Calculated properties

Task: estimate the HISS result for orthorhombic NbMoPt4 (Pmmm, No. 47).
Answer: average volume per atom 15.1 Å³ per atom

Q: What does r2SCAN meta-GGA give for monoclinic AlPS2Se2 (C2, No. 5)?
A: The average distance from the Al site to its 4 nearest neighbors is 2.342 Å.

Q: What does SevenNet-l3i5 (machine-learned potential) give for rhombohedral ordered SnS0.2Se0.6Te0.2 (R3m, No. 160)?
A: The incompressibility is 35 GPa.

Q: What does r2SCAN meta-GGA give for hexagonal NaBrF2 (P63/mmc, No. 194)?
A: The total (electronic + ionic) dielectric constant is 6.3.

Task: estimate the rVV10 result for CrBr2Cl (P1).
Answer: average volume per atom 25.4 Å³ per atom

Task: estimate the DFT-LDA result for CdZn2Te3 (C2221) (remark: doubtful: it includes the strain energy of another functional's geometry).
Answer: formation energy per atom -0.21 eV atom⁻¹

Task: estimate the HSE06 hybrid DFT result for orthorhombic CrPd2Zn (Fmmm, No. 69).
Answer: DOS within ~0.4 eV of EF 0.296 states/eV per atom and maximum atom-resolved spin moment 3.878 μB

Q: What does r2SCAN meta-GGA give for Cd2Zn3O5 (R-3m) (on the lattice of Mg2Zn3O5)?
A: The average nearest-neighbor distance is 2.088 Å and the average distance from the Cd site to its 6 nearest neighbors is 2.233 Å.

Q: What does HSE03 give for L10 MnAl (-2.4% biaxial strain in (110), no Poisson relaxation)?
A: The DOS within ~0.2 eV of EF is 0.378 states/eV per atom, the spin polarization near the Fermi level is -48.03 % and the maximum atom-resolved spin moment is 3.833 μB.
Experimentally, unstrained MnAl (τ, P4/mmm) has an ordered moment of 1.94 μB (for Mn).

Q: What does r2SCAN meta-GGA give for monoclinic NiBi2 (C2/m, No. 12) (at 1.5 gigapascals)?
A: The theoretical E_gap is 0.00 eV.

Task: estimate the DFT (PBEsol) result for orthorhombic Cs3H2F (Immm, No. 71) (biaxially strained by +1.5% in the (001) plane).
Answer: lowest q = 0 optical phonon frequency ν_opt (minus sign if imaginary) 38.09 cm^-1, orientationally averaged electronic relative permittivity εr,∞ 2.953 and zero-frequency electronic refractive index (directional average) 1.718

Q: What does PET-OMat-S (machine-learned potential) give for ZnSiN2 (I-42d) (-2% biaxial strain in the (110) plane) (remark: without LO-TO splitting)?
A: The highest Γ-point phonon frequency is 895 cm^-1.

Q: What does r2SCAN+rVV10 give for trigonal Pb3Ge2Si (P3m1, No. 156) (at the lattice parameters of Sn3Ge2Si)?
A: The DOS within ~0.2 eV of EF is 0.070 states/eV per atom.

Task: estimate the r2SCAN meta-GGA result for orthorhombic Ti3Ru3Ir2RhAl3 (Imm2, No. 44).
Answer: formation energy per atom -1.08 eV atom⁻¹

Task: estimate the DFT-LDA result for monoclinic ordered CaMg1.5Cd0.5Sb2 (Cm, No. 8).
Answer: hole effective mass mh* harmonically averaged over directions 0.191 mₑ and enthalpy of mixing ΔH_mix from the P-3m1 end members CaMg2Sb2 and CaCd2Sb2 -5.346 meV atom⁻¹

Task: estimate the r2SCAN meta-GGA result for tetragonal CaZrV2O8 (I-4m2, No. 119).
Answer: length of lattice vector a 7.011 Å, c 6.143 Å, crystallographic density Dx 3.973 g/cm^3 and average nearest-neighbor distance 1.796 Å

Task: estimate the DFT (PBEsol) result for CdZn3Te4 (P-4m2) (+1.6% biaxial strain in the (001) plane).
Answer: average volume per atom 29.8 Å³ per atom

Q: What does DFT (PBEsol) give for rhombohedral CoAl4As4Se (R3m, No. 160)?
A: The DOS within ~0.2 eV of EF is 0.283 states/eV per atom, the spin polarization near the Fermi level is 12.97 % and the maximum atom-resolved spin moment is 1.389 μB.

Q: What does rMGGAC give for trigonal RbPbIrH6 (P3m1, No. 156)?
A: The effective mass of electrons is 0.82 mₑ.

Q: What does evGW@r2SCAN give for GaAlS2Se (Cm) (+2.4% uniaxial strain along [010])?
A: The theoretical E_gap is 3.79 eV.

Q: What does DFT-LDA give for 4H-SnS2 (P63mc, No. 186) ([0001]–[1-100] shear strain: +3.6%)?
A: The theoretical E_gap is 1.22 eV.
In experiments on unstrained SnS2 (4-layer polytype, P63mc), the band gap is 2.22 eV (optical absorption).

Task: estimate the optB86b-vdW result for orthorhombic PdNiB2 (Pmn21, No. 31).
Answer: theoretical E_gap 0.00 eV

Task: estimate the vdW-DF-cx result for rhombohedral Pb2CdSnSe4 (R3m, No. 160) (under uniaxial strain of -1.6% in the [0001] direction).
Answer: theoretical minimum vertical band gap 0.223 eV

Task: estimate the r2SCAN+D3(BJ) result for rhombohedral InTe (R-3m, No. 166) (-2.4% biaxial strain in (0001), no Poisson relaxation).
Answer: theoretical minimum vertical band gap 1.100 eV
In experiments on unstrained InTe (I4/mcm), the band gap is 0.22 eV (polycrystal, optical absorption).

Q: What does r2SCAN meta-GGA give for paramontroseite VO2 (biaxially strained by -2.4% in the (010) plane)?
A: The maximum first-shell O–neighbour separation r_max is 2.070 Å and the strain component in the direction normal to (010) is 0.558 %.

Q: What does mBEEF give for trigonal Zr6CN5 (P-3m1, No. 164)?
A: The average volume per atom is 12.1 Å³ per atom.

Task: estimate the PET-MAD-S 1.6 (machine-learned potential) result for tetragonal Hf5Pt3 (P-4m2, No. 115).
Answer: formation energy per atom -0.73 eV atom⁻¹

Q: What does DFT (PBEsol) give for CaRh2GaSi (I4mm)?
A: The DOS within ~0.2 eV of EF is 0.407 states/eV per atom, the GH is 58.56 GPa, the Young's modulus E in the Hill approximation is 150.5 GPa, the C11 is 190.7 GPa, the C12 is 93.08 GPa and the C13 is 79.48 GPa.

Task: estimate the vdW-DF2 result for AcAg2BSe4 (I222).
Answer: average volume per atom 25.6 Å³ per atom

Task: estimate the MACE-MPA-0 (machine-learned potential) result for trigonal Y3AsBi2 (P-3m1, No. 164).
Answer: C44 47.15 GPa, VRH Poisson's ratio 0.258, polycrystalline longitudinal elastic wave velocity vl 3.771 km s⁻¹, transverse sound velocity vt of the polycrystalline aggregate 2.153 km s⁻¹ and θD^el 231.1 K

Task: estimate the DFT (PBEsol) result for monoclinic ordered GeS0.5Te0.5 (Cm, No. 8) (biaxially strained by +1% in the (001) plane).
Answer: average volume per atom 23.0 Å³ per atom

Task: estimate the HSE06+BSE result for RbNa2SbO4 (I-42m) (+3% biaxial strain in the (001) plane) (remark: doubtful: the reference from which the result counts may be unsound).
Answer: Eb (lowest direct exciton) 1.671 eV